Computed values

When BeZnSe2 in R3m, no. 160 (uniaxial strain ∥ [0001]: +2%) is calculated with DFT (r2SCAN), the a is 3.816 Å, the unit cell dimension c is 19.22 Å, the ρ is 4.776 g cm⁻³, the mean distance to the closest neighbouring atom is 2.306 Å, the shortest bond length from Zn to its first coordination sphere is 2.410 Å and the distance from Zn to its farthest first-shell neighbor is 2.465 Å.
When barium metal-I is calculated with DFT-PBEsol, the a is 4.879 Å, the ρ is 3.927 g cm⁻³, the mean distance to the closest neighbouring atom is 4.225 Å and the minimum distance from Ba to any other atom is 4.225 Å. Experiment gives it a = 5.013 Å (bcc) and a density of 3.6 g/cm³ (bcc, 293 K).
We ran DFT (r2SCAN) on chalcopyrite MgSiAs2 in I-42d (at 2 GPa) and found that its a is 5.875 Å, its unit cell dimension c is 10.53 Å, its ρ is 3.695 g cm⁻³, its mean distance to the closest neighbouring atom is 2.402 Å, its shortest bond length from Si to its first coordination sphere is 2.340 Å and its distance from Si to its farthest first-shell neighbor is 2.340 Å. In the lab, MgSiAs2 (I-42d) at ambient pressure shows a = 5.908, c = 10.6 Å.
We ran DFT (r2SCAN) on ordered In0.5Ga0.5As0.75Sb0.25 in P3m1, no. 156 (uniaxial strain ∥ [1-100]: -1.6%) and found that its a is 4.184 Å, its unit cell dimension c is 14.08 Å, its ρ is 5.506 g cm⁻³, its mean distance to the closest neighbouring atom is 2.548 Å, its shortest bond length from Sb to its first coordination sphere is 2.729 Å and its distance from Sb to its farthest first-shell neighbor is 2.817 Å.
We ran DFT (r2SCAN) on TaWIr6 in P-6m2, no. 187 and found that its a is 5.527 Å, its unit cell dimension c is 4.420 Å, its ρ is 21.56 g cm⁻³ and its mean distance to the closest neighbouring atom is 2.719 Å.
We ran DFT (r2SCAN) on wurtzite BeO in P63mc (at 4 GPa) and found that its a is 2.679 Å, its unit cell dimension c is 4.350 Å, its ρ is 3.073 g cm⁻³, its mean distance to the closest neighbouring atom is 1.635 Å, its shortest bond length from O to its first coordination sphere is 1.635 Å and its distance from O to its farthest first-shell neighbor is 1.644 Å. Experiment gives BeO (P63mc) at ambient pressure a density of 3.02 g/cm³ (theoretical density). Experiment gives BeO (hexagonal, P63mc) at ambient pressure a = 2.698, c = 4.38 Å.
When 2H-niobium disulphide (uniaxial strain ∥ [11-20]: +3%) is calculated with r²SCAN+D3(BJ), the a is 3.331 Å, the unit cell dimension c is 11.91 Å, the ρ is 4.468 g cm⁻³, the mean distance to the closest neighbouring atom is 2.464 Å, the shortest bond length from Nb to its first coordination sphere is 2.464 Å and the distance from Nb to its farthest first-shell neighbor is 2.488 Å. When unstrained NbS2 (2H, P63/mmc) is measured, a = 3.31, c = 11.89 Å. When unstrained NbS2 (hexagonal, P63/mmc) is measured, the density is 4.41 g/cm³.
We ran DFT (r2SCAN) on La4Sc in I4/m, no. 87 and found that its a is 8.178 Å, its unit cell dimension c is 5.115 Å, its ρ is 5.830 g cm⁻³ and its mean distance to the closest neighbouring atom is 3.566 Å.
When Li2PbGeS4 in I-42m, no. 121 (uniaxial strain ∥ [001]: +2.4%) is calculated with DFT (r2SCAN), the a is 6.477 Å, the unit cell dimension c is 8.060 Å, the ρ is 4.144 g cm⁻³, the mean distance to the closest neighbouring atom is 2.380 Å, the shortest bond length from Pb to its first coordination sphere is 3.048 Å and the distance from Pb to its farthest first-shell neighbor is 3.296 Å. Measurements on unstrained Li2PbGeS4 (I-42m) find a = 6.522, c = 7.76 Å. Measurements on unstrained Li2PbGeS4 (tetragonal, I-42m) find a density of 4.244 g/cm³ (173 K, calculated from X-ray cell).
When ordered Hf0.5Ti0.5Se2 in P2/m, no. 10 (under biaxial strain of -2% in the (100) plane) is calculated with r²SCAN+D3(BJ), the a is 6.174 Å, the cell length b is 3.580 Å, the unit cell dimension c is 6.200 Å, the ρ is 6.570 g cm⁻³, the mean distance to the closest neighbouring atom is 2.570 Å and the shortest bond length from Ti to its first coordination sphere is 2.557 Å.
When CuRhS2 in P-3m1, no. 164 is calculated with hybrid DFT (HSE06), the a is 3.551 Å, the unit cell dimension c is 5.563 Å, the ρ is 6.301 g cm⁻³, the mean distance to the closest neighbouring atom is 2.437 Å and the average bond length from Cu to its 8 closest atoms is 2.622 Å.
We ran DFT (r2SCAN) on Mo2GaC in P-6m2, no. 187 and found that its a is 2.913 Å, its unit cell dimension c is 7.091 Å, its ρ is 8.722 g cm⁻³ and its mean distance to the closest neighbouring atom is 2.314 Å. As measured, Mo2GaC (P63/mmc) has a density of 8.79 g/cm³ (theoretical density from lattice parameters).
When ordered Si0.5Ge0.5 in Fmmm, no. 69 (at 2 GPa) is calculated with DFT (r2SCAN), the a is 3.889 Å, the cell length b is 9.405 Å, the unit cell dimension c is 9.631 Å, the ρ is 3.798 g cm⁻³, the mean distance to the closest neighbouring atom is 2.370 Å and the shortest bond length from Ge to its first coordination sphere is 2.406 Å.
When ordered ZnS0.5Te0.5 in P3m1, no. 156 is calculated with DFT (r2SCAN), the a is 4.076 Å, the unit cell dimension c is 13.31 Å, the ρ is 5.034 g cm⁻³ and the mean distance to the closest neighbouring atom is 2.436 Å.
We ran DFT (r2SCAN) on InAl3PAs3 in Pmm2 (at 2 GPa) and found that its a is 4.016 Å, its cell length b is 4.016 Å, its unit cell dimension c is 11.37 Å, its ρ is 4.087 g cm⁻³, its mean distance to the closest neighbouring atom is 2.437 Å and its shortest bond length from As to its first coordination sphere is 2.430 Å.
We ran DFT-PBEsol on diiron silicide (Fe2Si) in P-3m1, no. 164 and found that its a is 3.883 Å, its unit cell dimension c is 4.776 Å, its ρ is 7.443 g cm⁻³, its mean distance to the closest neighbouring atom is 2.358 Å, its shortest bond length from Si to its first coordination sphere is 2.344 Å and its distance from Si to its farthest first-shell neighbor is 2.401 Å. When it is measured, a = 4.052 Å (hexagonal). When Fe2Si (phase not stated) is measured, the density is 7 g/cm³.